Calculated properties

- InPS4 (I-4, #82): evGW0 theoretical band gap Eg 4.07 eV [measured: band gap 3.44 eV]
- In2Si2O7 (C2/m, #12): DFT-r2SCAN theoretical band gap Eg 3.61 eV
- CaGe2O5 (P-1, #2): G0W0 with spin-orbit coupling theoretical band gap Eg 5.48 eV
- manganese scandium aluminum fluoride (MnSc8Al7F48) (P-1, #2): DFT-r2SCAN theoretical band gap Eg 1.14 eV
- Sr5Si2N6 (C2/c, #15): DFT-HSE06 theoretical band gap Eg 2.52 eV
- Ag2CuAsO4 (P1, #1): DFT-r2SCAN theoretical band gap Eg 0.30 eV
- scheelite-type NaTcO4: r²SCAN+rVV10 theoretical band gap Eg 3.07 eV
- cesium lanthanum zinc telluride (CsLaZnTe3) (Cmcm, #63): DD-r²SCANH with spin-orbit coupling theoretical band gap Eg 2.55 eV [measured: band gap 2.12 eV (orthorhombic, approximate)]
- MgHg2Te2S (Cmc21): DFT-HSE06 theoretical band gap Eg 1.20 eV
- intermetallic Ba2AuBi (Fm-3m, #225): DFT-HSE06 theoretical band gap Eg 0.75 eV
- Ag2MgGeTe4 (I-42m, #121): G0W0 with spin-orbit coupling theoretical band gap Eg 0.67 eV
- ordered ZnTe0.75Se0.25 (P-43m, #215): DD-r²SCANH with spin-orbit coupling theoretical band gap Eg 2.05 eV
- barium gallium aluminum selenide (BaGaAlSe4) (P4/nbm, #125): evGW0 theoretical band gap Eg 3.78 eV
- Sc2(SeO3)3 (P6_3/m, #176): DFT-HSE06 theoretical band gap Eg 5.72 eV
- SnNb2(CP3O12)(PO4)3 (R3, #146): G0W0 with spin-orbit coupling theoretical band gap Eg 5.15 eV
- PtGeS (Pca2_1, #29): DFT-HSE06 theoretical band gap Eg 1.38 eV
- ordered MgTe0.75Se0.25 (P-4m2, #115): DD-r²SCANH with spin-orbit coupling theoretical band gap Eg 3.56 eV
- InAsTe2 (R3m, #160): r²SCAN+rVV10 theoretical band gap Eg 0.00 eV
- NaAlTe3 (P21/c): r²SCAN+rVV10 theoretical band gap Eg 1.06 eV
- Ag40InSb7S32 (Cm, #8): r²SCANh theoretical band gap Eg 1.53 eV
- Ba3Sc4O9 (R-3m): DFT-HSE06 theoretical band gap Eg 4.95 eV
- erbium copper antimonide (Er3Cu3Sb4) (I-43d, #220): r²SCANh (remark: 4f levels left out) theoretical band gap Eg 0.78 eV
- ordered Ge0.125Si0.875O2 (P3_121, #152): DD-r²SCANH with spin-orbit coupling theoretical band gap Eg 10.01 eV
- chromium molybdenum nitride (CrMo17N36) (R3m, #160): DFT-r2SCAN theoretical band gap Eg 0.85 eV
- Zn2Sn2SbP3 (C2, #5): DFT-HSE06 theoretical band gap Eg 1.02 eV
- alpha-CoV2O6 (C2/m): DFT-HSE06 theoretical band gap Eg 3.03 eV
- Si2Se (Pmmn): DFT-HSE06 theoretical band gap Eg 0.24 eV
- Cu4MnTe4 (I-42m): DFT-r2SCAN theoretical band gap Eg 0.00 eV
- lead chromium tin telluride (Pb4CrSn11Te16) (I4/mmm, #139): DFT-HSE06 theoretical band gap Eg 0.00 eV
- Pb7Ni8GeI8O48 (P1, #1): DFT-HSE06 theoretical band gap Eg 1.74 eV
- Ag2ZnGeTe4 (I-4, #82): DFT-HSE06 theoretical band gap Eg 0.88 eV
- TlSbSeS (P-1, #2): an optimally tuned hybrid with spin-orbit coupling theoretical band gap Eg 1.24 eV